Computed values

[SOGGA] Pd7Ni5 intermetallic [C2/m, no. 12], (100) slab, 5.4 Å slab: net moment = 0.52 μB/atom
[HSE06] CsRb2Ag3As2 [R-3m]: shear modulus (Hill average) = 9.52 GPa, Young's modulus (Hill average) = 24.80 GPa, elastic constant C11 = 31.39 GPa, elastic constant C12 = 9.15 GPa, elastic constant C13 = 17.77 GPa, elastic constant C33 = 43.96 GPa
[r2SCAN] AlCu2Mn Heusler alloy [Fm-3m, no. 225], Si_Al, 25% Si substitution (remark: doubtful): spin polarisation near the Fermi level = -4.47 %
[r2SCAN] ScPdAuZn [F-43m], neutral Pd-on-Zn antisite, 32-atom cell: density of states within about 0.4 eV of the Fermi level = 0.462 states/eV per atom
[PET-OMAD-S (machine-learned potential)] BaPt2As [I-42d]: volume = 27.3 Å³/atom
[HSE06] (11-20) V4GeSiN2 surface [P-6m2, no. 187], 5.9 Å slab: computed band gap = 0.00 eV
[PBEsol+D3(BJ)] digallium pentatelluride [I4/m, no. 87]: computed band gap = 0.45 eV; vs experimental value: Ga2Te5 (I4/m): smallest direct gap 1.36 eV (film, optical absorption corrected for scattering)
[r2SCAN] Y2PdCuAl4 intermetallic [Amm2, no. 38]: lattice constant a = 6.824 Å, lattice constant b = 4.245 Å, lattice constant c = 10.23 Å
[PET-MAD-S 1.6 (machine-learned potential)] Au5Ag intermetallic [Cmmm, no. 65], (100) slab, 12.4 Å slab: surface energy = 1.05 J/m2
[HSE06+D3] AsP3Se6 [Cm, no. 8]: density = 4.619 g/cm³, mean distance to the nearest neighbour = 2.317 Å, lattice constant a = 13.04 Å, lattice constant b = 3.572 Å, lattice constant c = 10.61 Å, β of the conventional cell = 110.9 °
[PBEsol] indium zinc nitride In2ZnN [Cmcm, no. 63]: computed band gap = 0.00 eV
[r2SCAN] ruthenium palladium phosphide RuPdP [F-43m, no. 216], (110) slab, 3.9 Å slab: density of states within about 0.2 eV of the Fermi level = 1.030 states/eV per atom
[HSEsol] NbMoCo4 intermetallic [P-3m1, no. 164], (10-10) slab, 12.1 Å slab: density of states within about 0.2 eV of the Fermi level = 0.405 states/eV per atom, spin polarisation near the Fermi level = 7.13 %, largest spin moment on one atom = 2.121 μB
[MACE-MPA-0 (machine-learned potential)] magnesium cadmium tin selenide MgCd2Sn2Se5 [R3m, no. 160]: shear modulus (Hill average) = 21.45 GPa, Young's modulus (Hill average) = 56.68 GPa, elastic constant C11 = 77.47 GPa, elastic constant C12 = 37.98 GPa, elastic constant C13 = 40.40 GPa, elastic constant C33 = 84.12 GPa
[r2SCAN+rVV10] LaPd5P [P4/mmm], Se substituting for P, 1 in 4: substitution energy = 1.04 eV
[rev-vdW-DF2] ZrNi4In intermetallic [F-43m, no. 216], Cd_In, 1 of 4 replaced (remark: doubtful: it includes the strain energy of another functional's geometry): substitution energy = 0.09 eV
[r2SCAN] La2ZnIn [P4/mmm], (110) surface, 5.3 Å film (remark: doubtful: the cells may differ in a second way, such as a distortion that only some of them made, so their differences needn't come from the stated change): work function = 2.94 eV
[AM05] Pd2CaPAs [I4mm, no. 107], Sn_As, 1 of 9 replaced: density of states within about 0.4 eV of the Fermi level = 0.408 states/eV per atom
[PBEsol] cerium platinum silicide CePtSi [I41md, no. 109], (100) slab, 6.1 Å slab: computed band gap = 0.00 eV; vs experimental value: bulk CePtSi (I41md): band gap 0 eV (a metal, no gap)
[LDA] RbNaTlBi [R3m]: mean electron mass = 0.28 m_e
[PBEsol] Pd3AuZn4 intermetallic [P4/mmm, no. 123], (110) slab, 10.2 Å slab (remark: doubtful): density of states within about 0.2 eV of the Fermi level = 0.323 states/eV per atom
[MACE-MPA-0 (machine-learned potential)] BiTeS2O [P4/nmm] (remark: without LO-TO splitting): top optical phonon = 460 cm-1
[r2SCAN+rVV10] GeSbF5 [P1, no. 1]: volume = 15.1 Å³/atom
[r2SCAN] chalcopyrite magnesium silicon phosphide, Mo_Mg, 1 of 16 replaced: computed gap between filled and empty levels = 0.590 eV
[r2SCAN] CaScAu4Al2 intermetallic [R-3m, no. 166], neutral Vac_Au (10-fold site), 32-atom host supercell, chemical potentials taken from the elemental phases: defect formation energy = 0.73 eV
[PET-OMat-S (machine-learned potential)] L12 trinickel aluminide, Mn_Al, 1 of 8 replaced: substitution energy = 1.24 eV
[r2SCAN+rVV10] Hf3RhCu2Al3 intermetallic [P31m, no. 157], Fe_Rh, 1 of 6 replaced: substitution energy = 2.17 eV
[SevenNet-0 (machine-learned potential)] (100) paramontroseite vanadium dioxide surface, 4.6 Å slab: surface energy = 0.53 J/m2
[HSE06+D3] Bi3Sb3S2Te7 [P1], sheet, 2 layers: computed smallest direct gap = 1.042 eV
[r2SCAN] Cd5B3O9F [Cm, no. 8], neutral Vac_Cd (next to 2 F and 4 O), 36-site supercell: net spin moment of the cell = 2 μB, largest spin moment on one atom = 0.234 μB
[BEEF-vdW] BaIrIn2 intermetallic [Cmcm, no. 63], (001) slab, 12.1 Å slab: work function = 3.71 eV
[HSE06] copper bismuth sulfide CuBiS2 [R-3m, no. 166], (11-20) slab, 8.3 Å slab: surface energy = 0.16 J/m2